| crystal | symmetry | case | experimental value | method | remark | result |
|---|---|---|---|---|---|---|
| monoclinic rubidium ruthenium oxide Rb₄RuO₄ | C2/m | - | - | HSE06 | - | average volume per atom 21.7 Å^3/atom |
| orthorhombic intermetallic CuPtNi₂Al₂ | Amm2 | - | - | PET-OMat-S (machine-learned potential) | without LO-TO splitting | ω_max(Γ) 344 cm⁻¹ |
| tetragonal CuGa₂PS₂ | I4̄m2 | [001] axis strained uniaxially by +4.5% | - | HSE06 | - | theoretical VBM–CBM gap 1.64 eV |
| Mn3Si | P63/mmc | - | - | MACE-MPA-0 (machine-learned potential) | not the ground state | G_Hill 31.39 GPa; E_VRH 88.18 GPa; second-order elastic constant C11 200.3 GPa; second-order elastic constant C12 171.8 GPa; second-order elastic constant C13 82.11 GPa; second-order elastic constant C33 314.4 GPa |
| triclinic cobalt rhodium bismuth phosphide CoRh₃Bi₄P₄ | P1 | - | - | WC | doubtful: the average over energy may be far from the value at the Fermi level itself, and can even change the other way | density of electronic states g(E) within roughly 0.4 eV on either side of the Fermi level 0.280 states/eV per atom |
| Pt2In | P63/mmc | +2% biaxial strain in the (0001) plane | - | r2SCAN | - | unit cell dimension a 4.639 Å; cell length c 5.594 Å; density 16.09 g/cm³; mean distance to the closest neighbouring atom 2.718 Å; shortest Pt–neighbor distance in the first coordination shell 2.678 Å; longest Pt bond length in the first coordination shell 3.021 Å |
| antiperovskite Sc₃InN | - | biaxially strained by +2.4% in the (111) plane | - | r2SCAN | - | density of electronic states g(E) within roughly 0.2 eV on either side of the Fermi level 0.505 states/eV per atom; mean in-plane stress (negative in compression) 5.724 GPa |
| monoclinic magnesium boride Mg₂B₃ | C2/m | - | - | r2SCAN | doubtful: the cell's symmetry or starting geometry may have kept it from a lower structure | average volume per atom 13.5 Å^3/atom |
| trigonal Sr₂CN₂H₂ | P3̄m1 | - | - | rSCAN | - | me* 0.87 m0 |
| tetragonal vanadium digermanide | I4/mmm | - | - | PBEsol | - | second-order elastic constant C13 78.37 GPa; second-order elastic constant C33 293.2 GPa; second-order elastic constant C44 152.1 GPa; Poisson's ratio (Hill) 0.192; longitudinal acoustic velocity (polycrystalline average) 6.274 km/s; speed of sound (shear waves, polycrystal) 3.872 km/s |
| trigonal TiRe₃S₄Se₄ | P3m1 | - | - | PBEsol+DMFT | - | maximum PM-phase persistent d-shell moment 0.122 μB; instantaneous d-shell moment (maximum over sites) 1.486 μB; effective mass enhancement 1.018 |
| triclinic C₉H₁₁ClN₂O | P1̄ | - | - | r²SCAN+D4 | doubtful | me* 4.96 m0 |
| face-centered cubic aluminium | - | +1.12% shear deformation between [001] and [110] | - | HSE06 | - | density of electronic states g(E) within roughly 0.2 eV on either side of the Fermi level 0.348 states/eV per atom; mean Fermi velocity ⟨vF⟩ 15.91 10⁵ m/s |
| orthorhombic intermetallic Co₂Au₃In₂Bi | Pmm2 | - | - | LDA | - | net spin moment 0.36 μB per atom |
| tetragonal Pb₄Fe₃O₈Cl | P4/mmm | at p = 12 GPa | Pb4Fe3O8Cl (P4/mmm) at ambient pressure: ordered moment 3.94 μB (for Fe, 10 K, neutron powder diffraction) | HSE06 | - | maximum atom-resolved spin moment 4.140 μB |
| orthorhombic Nb₂Cr₂CN₂ | Imm2 | - | - | HSE06 | - | net spin moment 0.59 μB per atom |
| trigonal intermetallic AuAgPd₂In₂ | P3m1 | - | - | HSE06 | - | theoretical VBM–CBM gap 0.00 eV |
| trigonal lanthanum dysprosium copper silicide LaDyCu₂Si₂ | P3̄m1 | - | - | r2SCAN | - | formation enthalpy -0.67 eV/atom |
| monoclinic Na₂ZnSnSSe₃ | Cm | - | - | HSE06 | doubtful | directionally averaged hole effective mass (harmonic mean) 0.865 m0 |
| orthorhombic titanium niobium boride TiNb₃B₄ | Pmm2 | - | - | vdW-DF3-opt1 | - | density of electronic states g(E) within roughly 0.2 eV on either side of the Fermi level 0.283 states/eV per atom |
| tetragonal ordered Sn₀.₈Ge₀.₂Te | I4 | biaxially strained by +3% in the (001) plane | - | PBEsol | - | me* 0.13 m0 |
| PdPt3Se8 | R-3 | +1.6% biaxial strain in the (0001) plane | - | v2-sregTM | - | theoretical VBM–CBM gap 0.00 eV |
| tetragonal nickel gallium phosphide Ni₅GaP | P4/mmm | biaxially strained by +1.6% in the (100) plane | - | LDA | - | density of electronic states g(E) within roughly 0.2 eV on either side of the Fermi level 0.189 states/eV per atom; ΔE vs. the undeformed cell 5.526 meV/atom; mean in-plane stress (negative in compression) 4.905 GPa |
| Zr2MoAu | P4/mmm | - | - | MACE-MPA-0 (machine-learned potential) | without LO-TO splitting | ω_max(Γ) 172 cm⁻¹ |
| rhombohedral magnesium hafnium bismuth oxide Mg₂HfBiO₆ | R3 | - | - | SevenNet-0 (machine-learned potential) | - | compression modulus 126 GPa |
| InGeTe3 | R-3 | -4.5% biaxial strain in the (0001) plane | - | r²SCAN+D3(BJ) | - | theoretical VBM–CBM gap 0.34 eV |
| trigonal strontium tantalum titanium oxide Sr₃Ta₂TiO₉ | P3̄m1 | under uniaxial strain of -2.4% in the [112̄0] direction, other dimensions fixed | - | mBEEF | - | density of electronic states g(E) within roughly 0.4 eV on either side of the Fermi level 0.223 states/eV per atom; ΔE vs. the undeformed cell 8.029 meV/atom; uniaxial stress (tension positive) -7.940 GPa |
| trigonal Ga₂Al₄AsBi₅ | P3m1 | biaxially strained by -2% in the (112̄0) plane | - | MACE-MPA-0 (machine-learned potential) | - | average volume per atom 30.6 Å^3/atom |
| trigonal Hg₂Be₄S₃Se₃ | P3m1 | - | - | HSE06 | - | theoretical minimum direct energy gap 2.026 eV; directionally averaged hole effective mass (harmonic mean) 0.695 m0 |
| AuSn4InSb4 | P2 | at 6 GPa | - | MGGAC | - | theoretical VBM–CBM gap 0.00 eV |
| MnNiS2 | P-4m2 | - | - | rMGGAC | - | density of electronic states g(E) within roughly 0.2 eV on either side of the Fermi level 0.787 states/eV per atom; mean Fermi velocity ⟨vF⟩ 2.261 10⁵ m/s |
| orthorhombic intermetallic Mo₂IrAg₂Pt₃ | Pmm2 | - | - | HSE06 | - | theoretical VBM–CBM gap 0.00 eV |